We ran SevenNet-l3i5+D3(BJ) (machine-learned potential) on CuNCO (#11) and found that its volume is 13.0 Å³ per atom. We ran DFT (PBEsol) on ScZrRh6 (#123) and found that its volume is 14.8 Å³ per atom. When ZrSnSe4 (#13) is calculated with rev-vdW-DF2, the volume is 26.1 Å³ per atom. When MnNi2 (#141) is calculated with MACE-MPA-0 (machine-learned potential), the volume is 11.7 Å³ per atom. When PtNi2 (#63) is calculated with DFT (PBEsol), the volume is 12.1 Å³ per atom. When TiSiGe (#13) is calculated with r2SCAN meta-GGA, the volume is 14.9 Å³ per atom. When CsRb3Cd2Pb2 (#6) is calculated with r2SCAN meta-GGA, the volume is 44.3 Å³ per atom. When phosphonium bromide (#129) is calculated with r²SCAN+D3(BJ), the volume is 12.7 Å³ per atom. When SnCdSTe (#59) is calculated with r2SCAN meta-GGA, the volume is 26.4 Å³ per atom. We ran PET-OMat-S (machine-learned potential) on TiCo3 (#194) and found that its volume is 11.5 Å³ per atom. In the lab, TiCo3 (Pm-3m) shows a volume of 11.80 Å³/atom (diffraction). When MgTiIrGa (#216) is calculated with MACE-MPA-0+D3(BJ) (machine-learned potential), the volume is 14.6 Å³ per atom. We ran HSEsol on CdIn2GeN4 (#121) and found that its volume is 13.9 Å³ per atom. When MoW3Sb6 (#8) is calculated with DFT (PBEsol), the volume is 20.8 Å³ per atom. When V5CrC4 (#8) is calculated with PET-OMat-S (machine-learned potential), the volume is 9.7 Å³ per atom. When VMn5Ga4 (#123) is calculated with DFT (PBEsol), the volume is 12.3 Å³ per atom. We ran DFT (PBEsol) on MgCdTe2 (#8) and found that its volume is 33.8 Å³ per atom. When Zn2TaN3 (#36) is calculated with DFT (PBEsol), the volume is 12.4 Å³ per atom. We ran DFT (PBEsol) on ZnCu4NiSe8 (#160) and found that its volume is 18.7 Å³ per atom. We ran DFT (PBEsol) on germanium dioxide (#12) and found that its volume is 9.9 Å³ per atom. When GeO2 (P42/mnm) is measured, the volume is 9.26 Å³/atom (diffraction). When Ga2B4AsSb5 (Pmm2) is calculated with PET-OMAD-S (machine-learned potential), the volume is 20.1 Å³ per atom. We ran MS2 on D03 WTa3 (Fm-3m) and found that its volume is 17.0 Å³ per atom. When Fe6AlGa (#38) is calculated with PET-OMat-S (machine-learned potential), the volume is 12.1 Å³ per atom. We ran MACE-MPA-0 (machine-learned potential) on RbHI2 (#140) and found that its volume is 39.6 Å³ per atom. We ran DFT (PBEsol) on La3Ag2Zn (#123) and found that its volume is 26.0 Å³ per atom. We ran PET-OMat-S (machine-learned potential) on NiAgBi2 (#164) and found that its volume is 23.2 Å³ per atom. When Mn4AuC2As (#187) is calculated with r2SCAN meta-GGA, the volume is 11.8 Å³ per atom. When Ta2V3Re6Si (#38) is calculated with N12, the volume is 14.3 Å³ per atom. When Rb2Na4AsP (#25) is calculated with DFT (PBEsol), the volume is 30.2 Å³ per atom. When Ba2MnNiAs2N (P1) is calculated with MACE-MPA-0 (machine-learned potential), the volume is 21.6 Å³ per atom. We ran r2SCAN meta-GGA on Ni4Co3In3 (#10) and found that its volume is 15.0 Å³ per atom. When Ti2WP2 (P4/mbm) is calculated with DFT (PBEsol), the volume is 13.8 Å³ per atom. We ran PET-OMat-S (machine-learned potential) on Mn3Sn (#194) and found that its volume is 13.1 Å³ per atom.